Simulation summary

Crystal	Symmetry	Case	observed	Method	Voigt-Reuss-Hill Poisson ratio ν_VRH	Isotropic aggregate VP [km s⁻¹]	Transverse sound velocity vt of the polycrystalline aggregate [km s⁻¹]	θD from the mean sound velocity [K]
antifluorite Mg₂Sn	Fm-3m, No. 225	-	Debye temperature 340 K (from elastic constants, from measured elastic constants)	r2SCAN	0.191	5.132	3.173	353.4
δ-NNb	-	using the ZrN cell parameters	unstrained NNb (Fm-3m): Poisson's ratio 0.26 (sound velocity), Debye temperature 363 K (calorimetric, heat capacity); unstrained NNb (hexagonal epsilon-NNb, P63/mmc): longitudinal speed of sound 8.77 km/s (ceramic, 300 K, ultrasonic interferometry), transverse speed of sound 4.91 km/s (ceramic, 300 K, ultrasonic interferometry)	AM05	0.291	6.426	3.490	509.5
cubic Li₃S₄Sb	P-43m, No. 215	-	-	LDA	0.266	2.878	1.626	181.5
SrSnO3	Pm-3m	on the lattice of SrTiO3	-	LDA	0.297	8.234	4.427	652.4